At the PET-MAD-S 1.6 (machine-learned potential) level, tetragonal Ga₂AlAs₂Sb (space group I4̄m2) (+1% biaxial strain in the (001) plane) shows an energy relative to the unstrained structure of 1.516 meV atom⁻¹ and a half-trace of the in-plane stress tensor (compression negative) of 0.970 GPa.
At the vdW-DF2 level, HfO2 (space group C2/m) shows a volume per atom of 15 Å³/atom. In experiments on HfO2 (P21/c), the volume is 11.53 Å³/atom (diffraction).
At the DFT-PBE level, trigonal Ge₇C (space group P3m1) shows a minimum optical phonon frequency ω_min at the Γ point (imaginary modes negative) of 51.03 cm⁻¹.
According to rVV10, B2NP (space group P-3m1) has an enthalpy of formation of 1.3 eV per atom.
At the r2SCAN+D3(BJ) level, cubic Ba₂AlTaO₆ (space group Fm3̄m) (started as Fm-3m) shows an enthalpy of formation of -3.4 eV per atom.
At the PET-OMat-S+D3(BJ) (machine-learned potential) level, HScO2 (space group Pa-3) shows a compression modulus of 172 GPa. Experiment gives HScO2 (Pnma) a bulk modulus of 101 GPa (powder, in situ X-ray diffraction to 4.12 GPa).
According to optB88-vdW, rhombohedral InSc₃O₆ (space group R3) has a calculated Eg^dir of 3.824 eV.
At the rev-vdW-DF2 level, monoclinic Ge₄SSe₂Te (space group Pm) shows a harmonic average of the effective mass of holes over crystal directions of 0.536 m₀.